Simulation summary

[r2SCAN] Nb6SrO16 [#38]: volume = 12.9 Å³/atom
[r2SCAN] BiAgOSe [#129]: volume = 19.1 Å³/atom
[PBEsol] RhPbF6 [#166]: volume = 13.2 Å³/atom
[MACE-MPA-0 (machine-learned potential)] Gd3Sn7 [Cmmm]: volume = 26.6 Å³/atom; vs measured: volume 25.91 Å³/atom (diffraction)
[SevenNet-0 (machine-learned potential)] RhHfP [#62], under biaxial strain of -1.5% in the (001) plane: volume = 15.1 Å³/atom
[Stillinger-Weber (force field)] HgCd5S5Se [#8]: volume = 25.4 Å³/atom
[WC] PtFeHfSi2 [#119]: volume = 14.5 Å³/atom
[HSE06] WGa3Sc3O12 [#146]: volume = 10.9 Å³/atom
[PBEsol] Ir3Ca2As4 [#99], ε_[001] = -0.75%, uniaxial: volume = 18.6 Å³/atom
[rigid-ion Morse (force field)] tetragonal barium titanium oxide, ε_[110] = +2.4%, uniaxial (remark: doubtful): volume = 13.0 Å³/atom; vs measured: unstrained BaTiO3 (P4mm): volume 12.86 Å³/atom (diffraction)
[LDA] 1T-PtS2 [P-3m1] (remark: doubtful: it relaxed to a cell whose proportions differ from the given one's by over 8%): volume = 16.5 Å³/atom; vs measured: volume 18.26 Å³/atom (diffraction)
[PET-OMat-S (machine-learned potential)] Ta2HfGe2 [#127], ε_[110] = -1%, uniaxial: volume = 17.3 Å³/atom
[optPBE-vdW] Ga5Al3Ca2 [#3]: volume = 21.0 Å³/atom
[r2SCAN] NiPt4Fe5 [#47]: volume = 13.4 Å³/atom
[r2SCAN] HgAgAu5Pd2 [#2], P-1 ordered phase, 100% dissimilar pairs: volume = 17.3 Å³/atom
[SevenNet-l3i5 (machine-learned potential)] SmZn5 [P6/mmm]: volume = 17.7 Å³/atom; vs measured: volume 17.68 Å³/atom (diffraction)